PET-MAD-S 1.6 (machine-learned potential) run on CaSnSSe (Pmm2, #25) finished: mean atomic volume = 25.8 Å3/atom
DFT-PBEsol run on post-perovskite calcium tin oxide finished: mean atomic volume = 12.2 Å3/atom; vs experiment: CaSnO3 (Pm-3m): volume 10.97 Å³/atom (diffraction)
r2SCAN+D3(BJ) run on NaAlP₂Se₄S₂ (P1, #1) finished: mean atomic volume = 23.1 Å3/atom
DFT-r2SCAN run on HfNb₂Si₂C₅ (P3m1, #156) finished: mean atomic volume = 13.0 Å3/atom
DFT-PBEsol run on Sc₂InN₃ (Immm, #71), (010) biaxial strain, ε = +1.6% finished: mean atomic volume = 11.9 Å3/atom
DFT-r2SCAN run on Rb₂LaBiS₄ (P2/m, #10), at a pressure of 4 GPa finished: mean atomic volume = 27.5 Å3/atom
PET-OMAD-S (machine-learned potential) run on HfZrV₂Ge₂ (I4mm, #107) finished: mean atomic volume = 16.3 Å3/atom
DFT (LDA) run on WMoSi₄ (P4/nmm, #129) finished: mean atomic volume = 13.2 Å3/atom
SCAN run on MgSe₂ (R3̄m, #166), (0001) biaxial strain, ε = +2.4% finished: mean atomic volume = 25.5 Å3/atom
DFT-r2SCAN run on fluorite-type PtSn₂, (110) biaxial strain, ε = +2.4% finished: mean atomic volume = 23.2 Å3/atom; vs experiment: unstrained PtSn2 (Fm-3m): volume 22.25 Å³/atom (diffraction)
MACE-MPA-0 (machine-learned potential) run on IrPd3Al4 (P4/mmm) finished: mean atomic volume = 14.2 Å3/atom
DFT-r2SCAN run on perovskite potassium trifluorozincate (Pm3̄m, #221), (001) biaxial strain, ε = +1.5% finished: mean atomic volume = 13.5 Å3/atom; vs experiment: unstrained KZnF3 (Pm-3m): volume 13.29 Å³/atom (diffraction)
vdW-DF3-opt1 run on Ba₃ZnN₂O (P4/mmm, #123) finished: mean atomic volume = 21.7 Å3/atom
SevenNet-l3i5 (machine-learned potential) run on MgCdPb₂P₄ (I4̄, #82) finished: mean atomic volume = 28.0 Å3/atom
PET-MAD-S 1.6 (machine-learned potential) run on Ruddlesden-Popper K₃Zn₂F₇ finished: mean atomic volume = 14.4 Å3/atom; vs experiment: volume 14.54 Å³/atom (diffraction)
TM run on beta-silicon nitride, (0001) biaxial strain, ε = +1% finished: mean atomic volume = 10.6 Å3/atom; vs experiment: unstrained Si3N4 (P63/m): volume 10.39 Å³/atom (200 K, diffraction)